DFT results

With LDA, we obtain for a sheet of 1T-HfS2 in P-3m1 (2 layers) a cleavage energy E_cl of 0.20 J m-2.
With LAK, we obtain for the (100) surface of Zn5S3SeTe in Imm2 (5.9 Å film) a VBM depth below vacuum of 5.25 eV.
With PBEsol, we obtain for the Cu_Ag defect in cubic intermetallic Ta6AuAg in Pm-3, No. 200 (1 in 4) (remark: doubtful) a density of states N(E) averaged over approximately E_F ± 0.4 eV of 1.061 states/eV per atom.
Calculations on a neutral Y vacancy (site 2 of 2) in Y2TaNbO8 in C2 (24-atom cell) with HSE06 (remark: doubtful: the cell, or its vacuum, may be too small for this result) yield a theoretical width of the largest electronic gap close to E_F of 2.473 eV and a theoretical energy gap between occupied and unoccupied states of 1.305 eV.
With r2SCAN+rVV10, we obtain for a 2D form of rhombohedral GeBi2S2Te2 in R3m, No. 160 (2 layers) (remark: doubtful) a VBM depth below vacuum of 5.20 eV.
With PBEsol, we obtain for the (11-20) surface of CuCrSe2 in R3m (5.5 Å film) a surface energy per unit area of 0.60 J m-2.
With PBE+D3(BJ), we obtain for monoclinic BiSbSeSTe in Cm, No. 8 a volume of 28.0 Å3/atom.
When Pd (Fm-3m) is measured, the volume is 14.75 Å³/atom (diffraction). Calculations on palladium with SevenNet-0 (machine-learned potential) yield a volume of 15.5 Å3/atom.